Simulation summary

Within DFT-PBEsol, MnWSn (space group P63/mmc) is found to have a density of 12.09 g/cm³, a mean distance to the nearest neighbour of 2.664 Å, a lattice constant a of 4.603 Å, a lattice constant c of 5.351 Å and a mean distance from the W site to its 11 nearest neighbours of 2.834 Å. MgNb2O6 (space group P-421m) was studied in DFT-PBEsol, where its density equals 4.922 g/cm³, its mean distance to the nearest neighbour equals 1.920 Å, its lattice constant a equals 4.714 Å and its lattice constant c equals 9.294 Å. Experimentally, MgNb2O6 (magnocolumbite, Pbcn) has a density of 4.99 g/cm³. orthorhombic GeHf2O8Sn (space group Cmm2) was studied in DFT-PBE, where its density equals 7.799 g/cm³, its mean distance to the nearest neighbour equals 2.002 Å, its lattice constant a equals 6.735 Å, its lattice constant b equals 6.744 Å, its lattice constant c equals 6.341 Å and its mean distance from the Hf site to its 6 nearest neighbours equals 2.099 Å. cubic sodium disulfide (space group Pm-3m) was studied in DFT-r2SCAN, where its density equals 2.402 g/cm³, its mean distance to the nearest neighbour equals 2.913 Å, its lattice constant a equals 3.364 Å and its shortest distance from Na to another atom equals 2.913 Å. When NaS (α, Na2O2 type, P-62m) is measured, the density is 2.01 g/cm³. hexagonal MoSi2Ti (space group P-6m2) was studied in DFT-PBE, where its density equals 5.541 g/cm³, its mean distance to the nearest neighbour equals 2.588 Å, its lattice constant a equals 2.962 Å, its lattice constant c equals 7.887 Å and its mean distance from the Mo site to its 6 nearest neighbours equals 2.565 Å. orthorhombic Hf3Si4W (space group Pmm2) was studied in DFT-PBE, where its density equals 10.05 g/cm³, its mean distance to the nearest neighbour equals 2.682 Å, its lattice constant a equals 3.160 Å, its lattice constant b equals 8.370 Å, its lattice constant c equals 5.196 Å and its mean distance from the Hf site to its 12 nearest neighbours equals 2.935 Å. Within rev-vdW-DF2, monoclinic Ge3MnSSe3 (space group Pm) is found to have a density of 5.251 g/cm³, a mean distance to the nearest neighbour of 2.617 Å, a lattice constant a of 3.969 Å, a lattice constant b of 3.894 Å, a lattice constant c of 11.09 Å and a β of the conventional cell of 91.16 °. Within DFT-PBE, CsCl-type RuTi is found to have a density of 8.463 g/cm³, a mean distance to the nearest neighbour of 2.668 Å, a lattice constant a of 3.080 Å and a mean distance from the Ru site to its 8 nearest neighbours of 2.668 Å. In the lab, RuTi (Pm-3m) shows a = 3.06 Å. monoclinic CdMg3Te6Zn2 (space group Pm) was studied in DFT-r2SCAN, where its density equals 4.645 g/cm³, its mean distance to the nearest neighbour equals 2.723 Å, its lattice constant a equals 7.771 Å, its lattice constant b equals 4.495 Å, its lattice constant c equals 11.07 Å and its β of the conventional cell equals 90.04 °. Within DFT-PBE, tetragonal strontium titanate (space group I4/mcm) is found to have a density of 4.984 g/cm³, a mean distance to the nearest neighbour of 2.114 Å, a lattice constant a of 5.564 Å, a lattice constant c of 7.900 Å and a mean distance from the Ti site to its 6 nearest neighbours of 1.974 Å. Experiment gives it a = 5.511, c = 7.796 Å (diffraction). Experiment gives SrTiO3 (Pm-3m) a density of 5.13 g/cm³ (synthetic). rhombohedral Bi2GeSe5Sn (space group R3m) was studied in rev-vdW-DF2, where its density equals 6.654 g/cm³, its mean distance to the nearest neighbour equals 2.834 Å, its lattice constant a equals 4.106 Å, its lattice constant c equals 51.48 Å and its mean distance from the Se site to its first shell of neighbours equals 2.933 Å. Within PBE+D3(BJ), NbSSe (space group P3m1) is found to have a density of 5.649 g/cm³, a mean distance to the nearest neighbour of 2.519 Å, a lattice constant a of 3.362 Å, a lattice constant c of 24.50 Å and a mean distance from the Nb site to its 6 nearest neighbours of 2.531 Å.